First-principles data

Within PBE, Hf₃ZrCAs₃ [Amm2, #38] is found to have a formation energy of -0.91 eV/atom.
Al₂SnWO₈ [Cm, #8] was studied in PBE, where its formation energy equals -2.29 eV/atom.
scacchite (manganous chloride) was studied in LDA (remark: not the ground state), where its formation energy equals -1.17 eV/atom. When MnCl2 (R-3m) is measured, the formation enthalpy is -483.8 kJ/mol (298 K).
Within rev-vdW-DF2, W₂SSe₃ [P3̄m1, #164] (ordering with P3̄m1 symmetry, 5% of pairs unlike) is found to have a formation energy of -0.65 eV/atom.
Within r2SCAN, Mg3SeTe2 [P3m1] is found to have a formation energy of -1.17 eV/atom.
KSrNiO₃ [Cmce, #64] was studied in PBE+U, where its formation energy equals -1.89 eV/atom.
FePt₂Ni [Pmmm, #47] was studied in PBEsol, where its formation energy equals -0.18 eV/atom.
Within r2SCAN, LaScNb2O8 [C2] (remark: doubtful: it includes the strain energy of another functional's geometry) is found to have a formation energy of -3.32 eV/atom.
Within WC, ScAlNb₂O₈ [C222, #21] (remark: doubtful: it includes the strain energy of another functional's geometry) is found to have a formation energy of -3.01 eV/atom.
Within PBE+U, Mn₃Fe₄CdO₁₂ [C2/m, #12] is found to have a formation energy of -1.70 eV/atom.
Within PBEsol, CSi₂ [P3m1, #156] (remark: doubtful: it includes the strain energy of another functional's geometry) is found to have a formation energy of 0.48 eV/atom.
Within PBE, HfZr₂MoO₈ [P4̄m2, #115] is found to have a formation energy of -2.94 eV/atom.
InGa₂Al₂P₅ [Cm, #8] was studied in PBE, where its formation energy equals -0.46 eV/atom.
Within LDA, PbAu₂ZrSe₄ [Imm2, #44] (remark: doubtful: it includes the strain energy of another functional's geometry) is found to have a formation energy of -0.29 eV/atom.
Within PBE, Sc₃InYN₅ [R3m, #160] is found to have a formation energy of -1.39 eV/atom.
AgAsS [Pnma, #62] was studied in WC, where its formation energy equals -0.05 eV/atom.
Within PET-OMAD-S (machine-learned potential), AlB2-type CaGa₂ (remark: doubtful: it relaxed to a cell whose proportions differ from the given one's by over 8%) is found to have a formation energy of -0.51 eV/atom. As measured, CaGa2 (P63/mmc) has a formation enthalpy of -116 kJ/mol (give or take 0.05, at 298 K, by liquid-gallium solution calorimetry).
Within MACE-MPA-0+D3(BJ) (machine-learned potential), NaBiO3 [R3c] is found to have a formation energy of -1.35 eV/atom.
MgFe₁₀ZnO₁₆ [Cm, #8] was studied in PBE+U, where its formation energy equals -1.79 eV/atom.
Ni₂SO [P4/mmm, #123] was studied in r2SCAN (remark: doubtful: it includes the strain energy of another functional's geometry), where its formation energy equals -0.35 eV/atom.
Within PBEsol+D3(BJ), Ga₂SbP₂As [Imm2, #44] (remark: doubtful: it includes the strain energy of another functional's geometry) is found to have a formation energy of -0.02 eV/atom.
Within SCAN, scandium orthoaluminate (ScAlO₃) [I4/mcm, #140] is found to have a formation energy of -3.49 eV/atom.
Within PET-MAD-S 1.6 (machine-learned potential), In₂Ga₂SeTe₃ [Fmm2, #42] is found to have a formation energy of -0.42 eV/atom.
Within PET-OMat-S (machine-learned potential), germanium carbide (GeC) [Imm2, #44] (remark: doubtful: it includes the strain energy of another functional's geometry) is found to have a formation energy of 0.75 eV/atom.